Simulation summary

PBE+rVV10L run on Sn3Ge5 [R3] finished: electronic DOS in a window of about ±0.4 eV centered on the Fermi energy = 0.396 states/eV per atom
PBE run on VSiC2(11-20) surface [R3m], 4.6 Å thick (remark: doubtful: it includes the strain energy of another functional's geometry) finished: specific surface energy = 2.17 J/m²
PET-OMat-S (machine-learned potential) run on Al5P4As [R3m], (11-20) surface, 7.8 Å film finished: specific surface energy = 0.83 J/m²
HSE06@PBE run on o-HfO2(100) surface [Pca21], 7.8 Å thick finished: theoretical lowest direct band-gap energy E_dir = 5.920 eV; vs expt.: bulk HfO2 (monoclinic, P21/c): smallest direct gap = 5.61 eV (powder, 300 K, diffuse reflectance)
PBE run on body-centered tetragonal Sn(110) surface [I4/mmm], 10.3 Å thick (remark: doubtful) finished: electronic DOS in a window of about ±0.2 eV centered on the Fermi energy = 0.520 states/eV per atom
PBEsol run on anti-Ruddlesden-Popper Sr4Sb2O [I4/mmm] finished: average electron effective mass = 0.20 mₑ
PET-OMat-S+D3(BJ) (machine-learned potential) run on Hf2ZrS6 [C2/m] finished: volume per atom = 21.6 Å^3/atom
PBE+D3(BJ) run on Pt2S2SeTe [Pm], iodine incorporated on the selenium sublattice, 1/4 substitution finished: a-axis lattice constant = 4.767 Å, unit-cell edge length b = 3.776 Å, c lattice constant = 6.556 Å, ⟨d⟩ from the doped site to its 3 NNs = 2.690 Å, change in cell volume per atom = 2.213 %
PBEsol run on NaLi3C2O6 [C2/m] finished: volume per atom = 10.4 Å^3/atom
PBE run on Cr3Si [Pm-3n], Ga substituting for Si, 25% Ga finished: a-axis lattice constant = 4.530 Å, ⟨d⟩ from the doped site to its 12 NNs = 2.559 Å, change in cell volume per atom = 1.313 %
PBEsol run on TiAl [P-6m2], Zr substituting for Ti, 1 in 18 finished: ΔE_sub = 0.08 eV
PBE run on Cs2O, (11-20) slab, thickness of about 8 Å, with substitution of the outermost Cs by Rb finished: average nearest-neighbor distance = 2.616 Å, geometric thickness (center to center of the outermost atoms) = 6.625 Å, nearest-neighbour distance from a substitution site to the rest of the slab = 2.537 Å
PBEsol run on InAlPAs [Pmm2] finished: bulk modulus B = 70 GPa
MS2 run on Cu2AlBSe4 [I-4] (remark: doubtful: it includes the strain energy of another functional's geometry) finished: mixing energy relative to CuBSe2 and CuAlSe2 in the I-42d structure = 10.23 meV/atom
LDA run on TiSnS4 [C2/m], sheet, 2 layers finished: theoretical electronic band gap = 0.00 eV
revPBE+D3(BJ) run on Na2BiSbSe4 [Imma] (remark: doubtful: it includes the strain energy of another functional's geometry) finished: mixing energy relative to NaBiSe2 and NaSbSe2 in the Fd-3m structure = 0.955 meV/atom
PBEsol run on ZrSn2GeO8 [I-4] (remark: doubtful) finished: mh* (harmonic average over directions) = 2.825 mₑ
r2SCAN run on Ru2PtNi(010) surface [Cm], 8.0 Å thick (remark: doubtful: it includes the strain energy of another functional's geometry) finished: specific surface energy = 2.66 J/m²
LDA run on InGa2Al5N8 [P-42m], neutral indium-on-aluminum antisite (site 2 of 2), simulation box of 32 atoms finished: theoretical max. energy gap near EF = 2.238 eV, theoretical energy gap between occupied and unoccupied states = 2.238 eV
PBE run on orthorhombic FeB4(010) surface, 10.5 Å thick (remark: doubtful) finished: E_vac − EF = 5.78 eV
LAK run on BiSb(11-20) surface [R3m], 11.1 Å thick finished: theoretical electronic band gap = 0.17 eV
PBE run on CuPt-ordered In2AsSb [R3m] finished: electronic DOS in a window of about ±0.4 eV centered on the Fermi energy = 0.040 states/eV per atom
rigid-ion Morse (force field) run on ZrTiO4(001) surface [P2/c], 7.7 Å thick finished: specific surface energy = 1.44 J/m²
PBE run on HfVO4 [P21/m] finished: calculated density = 4.431 g cm⁻³, average nearest-neighbor distance = 1.858 Å, a-axis lattice constant = 6.206 Å, unit-cell edge length b = 3.858 Å, c lattice constant = 9.193 Å, conventional unit-cell parameter β = 92.46 degrees
r2SCAN run on LaPt2Si2(110) surface [P4/nmm], 8.5 Å thick finished: electronic DOS in a window of about ±0.2 eV centered on the Fermi energy = 0.273 states/eV per atom
PBE run on SrCaPt2Cd [Imm2] finished: electronic DOS in a window of about ±0.2 eV centered on the Fermi energy = 0.433 states/eV per atom
optB88-vdW run on TaSe2 [P63/mmc] finished: formation energy per atom = -0.85 eV/atom
PBEsol run on GeSiO4 [Cmmm] finished: a-axis lattice constant = 6.084 Å, unit-cell edge length b = 6.141 Å, c lattice constant = 2.795 Å, calculated density = 5.239 g cm⁻³, average nearest-neighbor distance = 1.815 Å, mean separation ⟨d⟩ between silicon and its 6 closest neighbors = 1.805 Å
MACE-MPA-0 (machine-learned potential) run on Ni4HfZrSi4 [Cmmm] finished: Debye temperature from elastic constants = 452.3 K
PBEsol run on MgI2, sheet finished: electron affinity (EA) = 2.77 eV
PBEsol run on Sc2InGaN4(110) surface [P4/mmm], 11.2 Å thick finished: average nearest-neighbor distance = 2.150 Å, film thickness (nucleus to nucleus) = 9.190 Å, smallest interatomic separation = 2.066 Å
r2SCAN run on tetragonal TlInSe2 [I4/mcm] finished: a-axis lattice constant = 8.177 Å, c lattice constant = 6.905 Å, calculated density = 6.864 g cm⁻³, average nearest-neighbor distance = 2.831 Å, mean separation ⟨d⟩ between indium and its 4 closest neighbors = 2.624 Å; vs expt.: a = 8.064, c = 6.833 Å (diffraction), density = 7.18 g/cm³ (tetragonal, single crystal, 293 K)